According to PBE, β-brass (CuZn) (Pm-3m) has an energy of formation of -0.09 eV per atom. Experimentally, it has a formation enthalpy of -24.1 kJ/mol (ordered).
According to G0W0@r2SCAN, rock-salt FRb (at the r2SCAN geometry) has a theoretical band gap of 9.87 eV. In experiments on it, the band gap is 10.3 eV.
At the LDA level, CuB2O4 (I-42d) shows an electronic permittivity of 6.07.
According to BEEF-vdW, zircon-type HoO4V has an elastic constant C33 of 291 GPa, an elastic constant C44 of 45.3 GPa and an elastic constant C66 of 21.4 GPa. When it is measured, the C33 is 310.5 GPa, the C44 is 48.5 GPa and the C66 is 16.1 GPa.